{"formula": "PbSi2C3", "sg": "P3m1", "case": "at 1.5 GPa", "xc": "PBEsol", "volume [Å³/atom]": 12.6}
{"formula": "C3GeSi4", "sg": "P-43m", "case": "(001) biaxial strain, ε = +3%", "xc": "CHGNet 0.3.0 (machine-learned potential)", "volume [Å³/atom]": 12.9}
{"formula": "AlB2-type B2Nb", "sg": "P6/mmm", "xc": "r²SCAN", "volume [Å³/atom]": 9.2}
{"formula": "GaInSb2", "sg": "P1", "case": "Cm atomic arrangement with 58% mixed pairs", "xc": "PBEsol", "volume [Å³/atom]": 31.5}
{"formula": "AlGaN2", "sg": "R3m", "case": "under 3 GPa", "xc": "PBEsol", "volume [Å³/atom]": 10.8}
{"formula": "Ge4NiPt7Si4", "sg": "Pm", "case": "(001) biaxial strain, ε = +1%", "xc": "PBE", "volume [Å³/atom]": 15.9}
{"formula": "S3SeW2", "sg": "Cm", "case": "[010] axis strained uniaxially by -1%", "xc": "MACE-MPA-0+D3(BJ) (machine-learned potential)", "volume [Å³/atom]": 18.3}
{"formula": "NbWCo4", "sg": "F-43m", "xc": "PBEsol", "volume [Å³/atom]": 11.9}
{"formula": "nitratine (NNaO3)", "sg": "R-3c", "case": "(0001) biaxial strain, ε = -1%", "experiment": "unstrained NNaO3 (R-3c): volume 12.48 Å³/atom (293 K, diffraction)", "xc": "PBE+D3", "volume [Å³/atom]": 12.5}
{"formula": "hexagonal close-packed Li", "case": "[11-20] axis strained uniaxially by +2%", "experiment": "unstrained Li (P63/mmc): volume 21.34 Å³/atom (78 K, diffraction)", "xc": "MEAM (force field)", "volume [Å³/atom]": 21.4}
{"formula": "WNbO4", "sg": "P21/c", "xc": "PBE", "volume [Å³/atom]": 11.6}
{"formula": "NbO4Ru", "sg": "Cmmm", "xc": "PBE", "volume [Å³/atom]": 11.4}
{"formula": "BrNa2PTl2", "sg": "P4mm", "xc": "LDA", "volume [Å³/atom]": 26.1}
{"formula": "GaO6Sc3", "sg": "R-3", "xc": "PBE", "volume [Å³/atom]": 12.0}
{"formula": "CdSe", "sg": "Fm-3m", "experiment": "CdSe (P63mc): volume 28.05 Å³/atom (diffraction)", "xc": "RPBE", "volume [Å³/atom]": 24.4}
{"formula": "N2O3Zr3", "sg": "Cmcm", "case": "[001] axis strained uniaxially by -0.5%", "xc": "PBEsol", "volume [Å³/atom]": 14.1}
{"formula": "KLaO6Ti2", "sg": "Amm2", "xc": "rVV10+U", "volume [Å³/atom]": 12.4}
{"formula": "BGaP2", "sg": "R3m", "case": "[0001] axis strained uniaxially by -0.5%", "xc": "rSCAN", "volume [Å³/atom]": 16.0}
{"formula": "CMoN2Ti2", "sg": "P-3m1", "xc": "r²SCAN", "volume [Å³/atom]": 9.9}
{"formula": "CaCuP", "sg": "P6_3/mmc", "case": "[0001] axis strained uniaxially by -3%", "xc": "r²SCAN", "volume [Å³/atom]": 18.0}
{"formula": "14H-CSi", "sg": "P3m1", "case": "(10-10) biaxial strain, ε = +3%", "experiment": "unstrained CSi (P3m1): volume 10.35 Å³/atom (diffraction)", "xc": "Vashishta (force field)", "volume [Å³/atom]": 10.7}
{"formula": "orthorhombic CaCl2", "sg": "Pnnm", "experiment": "volume 28.09 Å³/atom (diffraction)", "xc": "PET-MAD-S 1.6 (machine-learned potential)", "volume [Å³/atom]": 28.1}
{"formula": "Ti8Al4CN3", "sg": "P-3m1", "case": "-2% biaxial strain in the (0001) plane", "xc": "PBEsol", "volume [Å³/atom]": 12.7}
{"formula": "CuPt-ordered GaAlAs2", "sg": "R3m", "case": "-1% biaxial strain in the (0001) plane", "xc": "PET-MAD-S 1.6 (machine-learned potential)", "volume [Å³/atom]": 22.5}
{"formula": "O2Sn", "sg": "I4/m", "case": "[001] axis strained uniaxially by +1.6%", "experiment": "unstrained O2Sn (P42/mnm): volume 11.91 Å³/atom (diffraction)", "xc": "vdW-DF-cx", "volume [Å³/atom]": 15.8}
{"formula": "CuSn", "sg": "R-3m", "experiment": "CuSn (P63/mmc): volume 19.33 Å³/atom (diffraction)", "xc": "vdW-DF-cx", "volume [Å³/atom]": 18.4}
{"formula": "Bi2MgZr", "sg": "R-3m", "case": "[0001] axis strained uniaxially by -0.5%", "xc": "MACE-MPA-0 (machine-learned potential)", "volume [Å³/atom]": 27.5}
{"formula": "As4CdSSc4", "sg": "R3m", "xc": "PBE", "volume [Å³/atom]": 28.2}
{"formula": "CoFe3Ni2", "sg": "P3m1", "xc": "PET-OMat-S (machine-learned potential)", "volume [Å³/atom]": 10.6}
{"formula": "RuSe2", "sg": "Pa-3", "experiment": "volume 17.41 Å³/atom (diffraction)", "xc": "PET-OMAD-S (machine-learned potential)", "volume [Å³/atom]": 17.2}
{"formula": "Pd2Si2Y", "sg": "I4/mmm", "xc": "PBEsol", "volume [Å³/atom]": 16.6}
{"formula": "N2NbTa", "sg": "P3m1", "case": "under 5 GPa", "xc": "PET-OMat-S (machine-learned potential)", "volume [Å³/atom]": 13.1}